DFT results

| Compound | Space group | System | experimental value | Theory | Remark | Result |
|---|---|---|---|---|---|---|
| LiAlS2 | C2 | - | - | PBE+D3(BJ) | - | lattice parameter along the a axis 5.524 Å; unit-cell edge length b 5.523 Å; unit cell dimension c 4.824 Å; density ρ 2.213 g/cm³; average nearest-neighbour interatomic distance 2.312 Å; average distance from Al to its 4 nearest neighbors 2.312 Å |
| CsRbNi2Cl6 | P-6m2 | - | - | HSE06 hybrid DFT | - | total magnetic moment per atom 0.40 μB/atom |
| TaNb3N4 | Pmm2 | - | - | DFT (PBEsol) | doubtful: it includes the strain energy of another functional's geometry | heat of formation -1.37 eV atom⁻¹ |
| Mg6O5S | P2/m | neutral Mg vacancy (site 2 of 4), 24-atom cell, from the pure elements | - | PBE+D3 | doubtful: it includes the strain energy of another functional's geometry | ΔEf 6.01 eV |
| ZrTe2 | P-3m1 | - | formation enthalpy -294.1 kJ/mol (powder, 298.15 K, fluorine combustion calorimetry) | DFT-LDA | doubtful: it includes the strain energy of another functional's geometry | heat of formation -0.90 eV atom⁻¹ |
| InGa3P2As2 | Cm | - | - | DFT (PBEsol) | - | heat of formation -0.31 eV atom⁻¹ |
| GeSc2Te4 | I-4m2 | - | - | PET-MAD-S 1.6 (machine-learned potential) | - | volume 29.5 Å³ per atom |
| MgSiN2 | R-3m | (11-20) surface, 5.7 Å film | - | r2SCAN meta-GGA | - | surface energy σ 1.89 J/m² |
| beta-Si3N4 | - | carbon at the nitrogen position (site 1 of 2), on 1 of 16 sublattice sites | - | r2SCAN meta-GGA | - | net μ_spin per cell 1 Bohr magnetons; maximum spin magnetic moment on a single atom 0.398 Bohr magnetons |
| Ta2Se | P4/nmm | hafnium at the tantalum position (8-fold site), on 1 of 16 sublattice sites | - | PBE+D3(BJ) | - | D(E) averaged from about 0.4 eV below to about 0.4 eV above EF 0.477 states/eV per atom |
| Ba2CaHf2ZrO9 | Amm2 | - | - | DFT (PBE) | doubtful: the cell and its end members may not have kept one structure | Ba2CaHf3O9–Ba2CaZr3O9 mixing energy (Amm2 endmembers as reference) 0.73 meV atom⁻¹ |
| In4Se3S | Pm | sheet, 1 layer | - | PBEsol+D3(BJ) | doubtful | directionally averaged hole effective mass (harmonic mean) 3.073 m_e |
| Si3C | R3m | (11-20) face, 8.2 Å thick film | - | PET-OMat-S (machine-learned potential) | - | surface energy σ 0.87 J/m² |
| Ca2F3Cl | R3m | (11-20) surface, 5.9 Å film | - | DFT (PBE) | - | ionization energy 6.56 eV |
| diamond cubic Si | Fd-3m | (110) surface, 3.8 Å film, hydrogen-capped | - | revTPSS | doubtful: it includes the strain energy of another functional's geometry | surface energy γ relative to the bulk crystal and gas-phase H2 0.078 J/m² |
| LiCu3In2 | P-3m1 | silver at the copper position (site 1 of 4), doped with 5.56% silver | - | optB88-vdW | - | D(E) averaged from about 0.4 eV below to about 0.4 eV above EF 0.384 states/eV per atom |
| Mg3SSeTe | P3m1 | (11-20) face, 6.4 Å thick film | - | r2SCAN meta-GGA | - | conduction band minimum below the vacuum level 2.98 eV |
| CdTe | - | (110)-oriented film, ca. 14 Å thick | - | optB88-vdW | - | computed band gap 1.13 eV |
| PbBr2 | Cmce | nanosheet, 3L | - | rev-vdW-DF2 | - | ionization energy 7.01 eV |
| ZnI2O6 | P3 | neutral iodine vacancy (site 2 of 2), 27 atoms per supercell | - | PBE+D3(BJ) | - | average outward relaxation of the first-neighbor shell around the defect 0.398 Å; maximum change in position of a host atom 0.771 Å |
| Tl3NbSe4 | I-43m | titanium at the niobium position, on 1 of 4 sublattice sites | - | PET-OMat-S (machine-learned potential) | - | energy of substitution -0.41 eV |
| TiVS2Se2 | P3m1 | - | - | PBE+D3(BJ) | - | lattice parameter along the a axis 3.297 Å; unit cell dimension c 12.01 Å |
| TaNbO5 | Pm | chlorine at the oxygen position (next to 2 Ta), on 1 of 20 sublattice sites | - | SevenNet-l3i5 (machine-learned potential) | - | energy of substitution 2.97 eV |
| NaLaTi2O6 | Amm2 | - | - | DFT (PBE) | - | lattice parameter along the a axis 7.857 Å; unit-cell edge length b 5.512 Å; unit cell dimension c 5.526 Å; density ρ 4.907 g/cm³; average nearest-neighbour interatomic distance 2.055 Å; average distance from Na to its 12 nearest neighbors 2.833 Å |
| vacancy-ordered double perovskite Cs2SnCl6 | - | neutral cesium vacancy, 36 atoms per supercell | - | DFT (PBE) | - | average outward relaxation of the first-neighbor shell around the defect 0.071 Å; maximum change in position of a host atom 0.075 Å |
| HgZnTe2 | R3m | (11-20) surface, 4.4 Å film | - | DFT-LDA | - | ionization energy 5.35 eV |
| D019 Ni3Sn | - | (0001) face, 8.5 Å thick film | - | optB88-vdW | - | workfunction 4.73 eV |
| In4GaSb5 | R3m | (11-20) face, 9.1 Å thick film | bulk Ga0.2In0.8Sb (alloy, F-43m): band gap 0.23 eV (polycrystal, 300 K, electrical and optical) | DFT (PBEsol) | - | computed direct band gap 0.820 eV |
| NaH3SeO5 | Cc | - | - | DFT (PBEsol) | - | low-frequency dielectric constant 5.7 |
| ZrTiO4 | P21 | - | ZrTiO4 (orthorhombic alpha-PbO2 type, disordered, Pbcn): formation enthalpy -2015 kJ/mol (powder, 298 K, oxide-melt solution calorimetry with tabulated oxide enthalpies) | SevenNet-l3i5+D3(BJ) (machine-learned potential) | - | heat of formation -3.20 eV atom⁻¹ |
| RuIrSi4 | R-3m | (11-20) face, 6.0 Å thick film | - | DFT (PBE) | - | surface energy σ 1.18 J/m² |
| SrSO3 | P21/m | (010) face, 10.5 Å thick film | - | DFT (PBEsol) | - | ionization energy 5.85 eV |